DFT results

rhombohedral lanthanum aluminum oxide, Er_La, 1-in-8 replacement by HSE06 (remark: doubtful) → calculated maximum gap around the Fermi energy 5.050 eV; vs measured: undoped LaAlO3 (R-3c): band gap 5.6 eV (single crystal, optical measurement)
Mg4Zn4S7Se (P3m1) by r²SCAN-L → calculated maximum gap around the Fermi energy 2.359 eV, calculated energy of the lowest unoccupied state relative to the highest occupied state 2.359 eV
MgHg4STe4 (Imm2) by HISS → calculated maximum gap around the Fermi energy 0.523 eV, calculated energy of the lowest unoccupied state relative to the highest occupied state 0.523 eV
MgZn2S3 (Cm) by PBE0 → calculated maximum gap around the Fermi energy 4.372 eV, calculated energy of the lowest unoccupied state relative to the highest occupied state 4.372 eV
stannite Cu2ZnSiTe4 (I-42m) by HSE06 → calculated maximum gap around the Fermi energy 1.160 eV, calculated energy of the lowest unoccupied state relative to the highest occupied state 1.160 eV; vs measured: band gap 1.47 eV (stannite, 300 K, direct)
Sc2In3AlN6 (P31m), O_N (next to 3 In and 1 Sc), O doping level: 16.7% by HSE06 → calculated maximum gap around the Fermi energy 1.617 eV, calculated energy of the lowest unoccupied state relative to the highest occupied state 0.000 eV
InGa3P2As2 (P-4m2), neutral Ga_In, supercell of 32 atoms by RS-DDH → calculated maximum gap around the Fermi energy 1.272 eV, calculated energy of the lowest unoccupied state relative to the highest occupied state 1.272 eV
MgCd2SeTe2 (Cm), neutral Te vacancy (site 2 of 4), 36-atom cell by HSE06 → calculated maximum gap around the Fermi energy 2.055 eV, calculated energy of the lowest unoccupied state relative to the highest occupied state 2.055 eV
MgCd3S3Se (Pm), neutral Vac_Cd (site 1 of 3), supercell of 32 atoms by r²SCAN+D3(BJ)-ATM (remark: doubtful: the moment doesn't fit the electron count, so bands are partly filled on this k-mesh) → calculated maximum gap around the Fermi energy 1.835 eV, calculated energy of the lowest unoccupied state relative to the highest occupied state 0.000 eV
24R-SiC (R3m), Cl substituting for C (site 3 of 8), 3.12% Cl by HSEsol (remark: doubtful) → calculated maximum gap around the Fermi energy 1.372 eV, net spin magnetisation per cell 0.000 μB, maximum atom-resolved spin moment 0.000 μB; vs measured: undoped SiC (24R, R3m): band gap 2.73 eV (8 K, exciton energy gap)
Ga4AlBP6 (P3m1) by HSE06 → calculated maximum gap around the Fermi energy 1.510 eV, calculated energy of the lowest unoccupied state relative to the highest occupied state 1.510 eV
lanthanum pyrosilicate (C2/m), N_O (site 1 of 3), 1-in-21 replacement by HSE06 (remark: doubtful) → calculated maximum gap around the Fermi energy 2.851 eV
Mg6CdZnO8 (Cmmm), Sb_Mg (site 2 of 2), 1-in-12 replacement by GGA-PBEsol → calculated maximum gap around the Fermi energy 1.033 eV, calculated energy of the lowest unoccupied state relative to the highest occupied state 0.000 eV
In3Ga2Al3As8 (Cm), neutral As-on-Al antisite (site 2 of 3), 48-atom cell by HSE06 → calculated maximum gap around the Fermi energy 0.846 eV, calculated energy of the lowest unoccupied state relative to the highest occupied state 0.846 eV
Sr2AgAuO4 (C2/m), Na_Sr, 1-in-6 replacement by r²SCAN → calculated maximum gap around the Fermi energy 1.674 eV, calculated energy of the lowest unoccupied state relative to the highest occupied state 0.000 eV
Sr2TlInI6 (R3), neutral Vac_I (site 1 of 2), supercell of 30 atoms by GGA-PBEsol → calculated maximum gap around the Fermi energy 1.633 eV, calculated energy of the lowest unoccupied state relative to the highest occupied state 0.348 eV
GeO2 (Ima2), Sn substituting for Ge, 25% Sn by GGA-PBEsol → calculated maximum gap around the Fermi energy 3.022 eV, calculated energy of the lowest unoccupied state relative to the highest occupied state 3.022 eV; vs measured: undoped GeO2 (rutile, P42/mnm): band gap 4.68 eV (10 K, optical absorption)
Be2Ge2P3As (C2), Ga substituting for Be, 1 in 8 by HSE06 → calculated maximum gap around the Fermi energy 1.391 eV, calculated energy of the lowest unoccupied state relative to the highest occupied state 0.000 eV
Cd4SSeTe2 (I-42m), As substituting for Se, 1 in 4 by HSE06 → calculated maximum gap around the Fermi energy 0.624 eV, calculated energy of the lowest unoccupied state relative to the highest occupied state 0.236 eV, net spin magnetisation per cell 1 μB, maximum atom-resolved spin moment 0.293 μB
KCuS (Pnma), Pb_Cu, 1-in-8 replacement by r²SCAN → calculated maximum gap around the Fermi energy 0.527 eV, calculated energy of the lowest unoccupied state relative to the highest occupied state 0.287 eV
Cs2BeO2 (C2/m) by GW (G0W0 from r²SCAN) → calculated maximum gap around the Fermi energy 4.056 eV, calculated energy of the lowest unoccupied state relative to the highest occupied state 4.056 eV
Cs2ZrSe3 (Cmcm) by LDA → calculated maximum gap around the Fermi energy 1.314 eV, calculated energy of the lowest unoccupied state relative to the highest occupied state 1.314 eV
double perovskite MgLa2GeO6, Pb_La, 1-in-6 replacement by DSH → calculated maximum gap around the Fermi energy 4.200 eV, calculated energy of the lowest unoccupied state relative to the highest occupied state 1.963 eV, net spin magnetisation per cell 1 μB, maximum atom-resolved spin moment 0.242 μB
InGa2P3 (Pmn21) by LDA → calculated maximum gap around the Fermi energy 1.131 eV, calculated energy of the lowest unoccupied state relative to the highest occupied state 1.131 eV